Task: estimate the HSE06@PBE result for a sheet of GeS.
Answer: ionization energy 5.54 eV

Q: What does r2SCAN give for Zn3Al2S6 [R3, rhombohedral]?
A: The electron band mass is 0.25 m₀.

Q: What does r2SCAN+D3(BJ) give for WHfSe2Te2 [P-6m2, hexagonal]?
A: The mean atomic volume is 24.8 Å^3/atom.

Q: What does PET-MAD-S 1.6 (machine-learned potential) give for MgSiO3 [C2/m] (+3% biaxial strain in the (001) plane)?
A: The mean atomic volume is 10.5 Å^3/atom.
Measurements on unstrained MgSiO3 (Pbca) find a volume of 10.40 Å³/atom (diffraction).

Task: estimate the LDA result for paraelectric lithium niobate (external pressure of 6 GPa) (remark: doubtful).
Answer: directionally averaged hole effective mass (harmonic mean) 0.838 m₀

Task: estimate the PBE result for ordered PbZr0.5Hf0.5O3 [P4mm, tetragonal].
Answer: mean atomic volume 14.7 Å^3/atom

Q: What does PET-MAD-S 1.6+D3(BJ) (machine-learned potential) give for TiO2 [Fd-3m]?
A: The mean atomic volume is 24.1 Å^3/atom.
As measured, TiO2 (P42/mnm) has a volume of 10.41 Å³/atom (diffraction).

Task: estimate the PBE result for AuCuSn2 [Imm2] (-3% biaxial strain in the (100) plane).
Answer: mean atomic volume 21.0 Å^3/atom

Task: estimate the bond-order (force field) result for Cd2ZnTe3 [Imm2] (+1.5% uniaxial strain along [001]).
Answer: elastic strain energy 0.824 meV/atom and longitudinal stress in uniaxial tension (+) or compression (−) 0.561 GPa

Task: estimate the PBEsol result for LiCdPdSn [F-43m, cubic].
Answer: mean atomic volume 17.2 Å^3/atom

Task: estimate the PET-OMat-S (machine-learned potential) result for K4ZnBi2 [C2221, orthorhombic].
Answer: mean atomic volume 42.9 Å^3/atom
In the lab, it shows a volume of 40.82 Å³/atom (293 K, diffraction).

Q: What does CHGNet 0.3.0 (machine-learned potential) give for matlockite (PbFCl) [P4/nmm] (-2.25% biaxial strain in the (001) plane, other dimensions held) (remark: without LO-TO splitting)?
A: The ω_max(Γ) is 365 cm⁻¹.